We ran HSE on the Auᵢ (q = 0) defect in La₄Pt₃Au intermetallic (space group No. 25) (pure-element reservoirs, 32-atom supercell) (remark: doubtful: it includes the strain energy of another functional's geometry) and found that its defect formation enthalpy ΔH_f is 1.0 eV. We ran PBEsol+DMFT on the (101) surface of MnAl (space group I41/amd) (13.2 Å film) and found that its maximum dynamically screened moment of a d shell in the paramagnetic state is 3.480 μ_B and its max. instantaneous d moment is 3.612 μ_B. When Ta5Nb4 (space group Fmmm) is calculated with MS-B86bl, the mean density of states in a window of roughly ±0.4 eV centred on E_F is 1.349 states/eV per atom. We ran HSE on Zr substituting for Hf (10-fold site) in HfNiSi (space group R-3m) (25% Zr) (remark: doubtful) and found that its unit cell dimension c is 40.48 Å. When the V_{S} (q = 0) defect (site 4 of 4) in TiSnS₄ (titanium tin sulfide) (space group No. 164) (36-site supercell) is calculated with rVV10 (remark: doubtful: the moment doesn't fit the electron count, so bands are partly filled on this k-mesh), the computed widest band gap in the vicinity of the Fermi level is 0.205 eV and the computed E_gap (HOMO-LUMO) is 0.000 eV. We ran MACE-MPA-0 (machine-learned potential) on a (112̄0)-oriented ordered Zr₂CTe₀.₅Se₀.₅ surface (space group No. 187) (8.7 Å thick layer) and found that its surface energy is 1.6 J m-2. We ran GGA-PBEsol on LiIrGa₂ intermetallic (space group No. 225) and found that its cell parameter a is 6.017 Å. Measurements on LiIrGa2 (Fm-3m) find a = 6.004 Å (diffraction). We ran r²SCAN on ordered CdSe₀.₄S₀.₂Te₀.₄ (space group No. 44) and found that its atomic volume is 30 A^3/atom.